PBE+D3(BJ) predicts that WS<sub>2</sub> (P6<sub>3</sub>/mmc, no. 194) (+1.5% uniaxial strain along [1-100]) has a volume of 17.6 Å³/atom. When unstrained WS2 (P63/mmc) is measured, the volume is 17.68 Å³/atom (diffraction).
r²SCAN gives SnVS<sub>4</sub> (Cmmm, no. 65) a volume of 20.7 Å³/atom.
r²SCAN gives L12 Ni<sub>3</sub>Pt (Pm-3m, no. 221) a volume of 11.9 Å³/atom.
MACE-MPA-0 (machine-learned potential) gives Mn<sub>4</sub>CdS<sub>5</sub> (R-3m, no. 166) a volume of 17.9 Å³/atom.
GGA-PBE predicts that Pb₄SSeTe₂ (Fmmm) has a volume of 31.9 Å³/atom.
GGA-PBEsol gives Al<sub>7</sub>Mo<sub>6</sub> (R-3m, no. 166) (-0.8% uniaxial strain along [11-20]) a volume of 14.6 Å³/atom.
GGA-PBEsol gives CdSr<sub>2</sub>TeS<sub>6</sub> (I4/m, no. 87) a volume of 24.2 Å³/atom.
EAM (force field) gives CuAu<sub>2</sub>Co (C2/m, no. 12) (+2% biaxial strain in the (100) plane) a volume of 14.6 Å³/atom.